First-principles data

TaInS2 (space group P-6m2) by PBEsol => average volume per atom 20 Å³ per atom
GeSi3 (space group Cmcm), +3% uniaxial strain along [001] by PBEsol => average volume per atom 21 Å³ per atom
hexagonal ordered GaTe$_{0.5}$Se$_{0.5}$ (space group P6$_3$mc, #186), (0001) in-plane biaxial strain of -1.5% by LDA => average volume per atom 26 Å³ per atom
orthorhombic ordered Sn$_{0.5}$Ge$_{0.5}$OSe (space group Cmmm, #65) by SevenNet-0 (machine-learned potential) (remark: doubtful: it relaxed to a cell whose proportions differ from the given one's by over 8%) => average volume per atom 18 Å³ per atom
B1 InN by r²SCAN => average volume per atom 13 Å³ per atom [experiment: InN (P63mc): volume 15.39 Å³/atom (diffraction)]
monoclinic Sb$_2$Se$_3$ (space group C2/m, #12), pressure: 2 GPa by PET-OMat-S+D3(BJ) (machine-learned potential) => average volume per atom 25 Å³ per atom [experiment: Sb2Se3 (Pnma) at ambient pressure: volume 26.92 Å³/atom (diffraction)]
rhombohedral Sc$_2$YInO$_6$ (space group R3, #146), (0001) in-plane biaxial strain of +1% by PET-OMAD-S (machine-learned potential) => average volume per atom 13 Å³ per atom
w-AlN, uniaxial strain ∥ [11-20]: -1.6% by PET-MAD-S 1.6 (machine-learned potential) => average volume per atom 10 Å³ per atom [experiment: unstrained AlN (P63mc): volume 10.43 Å³/atom (diffraction)]
24R-ZnS by PBE => average volume per atom 20 Å³ per atom [experiment: ZnS (16-layer polytype, P63mc): volume 19.78 Å³/atom (diffraction)]
orthorhombic Na$_3$PS$_2$Se$_2$ (space group Fmm2, #42) by MACE-MPA-0 (machine-learned potential) (remark: doubtful: it relaxed to a cell whose proportions differ from the given one's by over 8%) => average volume per atom 24 Å³ per atom
orthorhombic ordered CsAuI$_{1.5}$Cl$_{1.5}$ (space group Fmm2, #42), uniaxial strain ∥ [001]: -2.4% by PBE => average volume per atom 39 Å³ per atom
orthorhombic HfSnO$_4$ (space group Pmmn, #59), pressure: 8 GPa by MACE-MPA-0+D3(BJ) (machine-learned potential) => average volume per atom 11 Å³ per atom